Calculations on CsCl-type TmCd (Pm$\bar{3}$m, cubic) with SCAN yield a bulk modulus of 69 GPa.

With r²SCAN+D4, we obtain for Cs1 O12 Se2 Ta3 (P$\bar{3}$m1) a mean atomic volume of 15.6 Å³/atom. In experiments on it, the volume is 15.47 Å³/atom (293 K, diffraction).

Calculations on L10 TiRh with MS2 yield a Ti spin moment of 0.00 Bohr magnetons.

Calculations on orthorhombic Al$_2$W$_3$O$_{12}$ with RPBE yield a ΔE$_f$ of -2.33 eV atom⁻¹.

Calculations on KAl$_3$(SO$_4$)$_2$(OH)$_6$ (R$\bar{3}$m, rhombohedral) with HSE06+D3 yield a Debye temperature (Θ$_D$) of 697 K.

Calculations on the Nb-Ir compound Nb$_3$Ir (Pm$\bar{3}$n, cubic) with GGA-PBE yield a longitudinal sound velocity of 5.63 km s⁻¹, a transverse sound velocity of 3.01 km s⁻¹ and a Debye temperature (Θ$_D$) of 384 K. In experiments on it, the Debye temperature is 377 K (calorimetric, specific heat).

With GGA-PBEsol, we obtain for C14 TiCr$_2$ a shear modulus (isotropic average) of 75.9 GPa, a Young's modulus (isotropic average) of 204 GPa, an isotropic transverse contraction ratio of 0.341, a second-order elastic constant C$_{11}$ of 338 GPa, a second-order elastic constant C$_{12}$ of 152 GPa and a second-order elastic constant C$_{13}$ of 159 GPa.

Calculations on Ag$_2$CrO$_4$ (silver chromium oxide) (Pnma, orthorhombic) with PBE0 yield a calculated band gap of 3.68 eV. Experimentally, it has a band gap of 1.75 eV.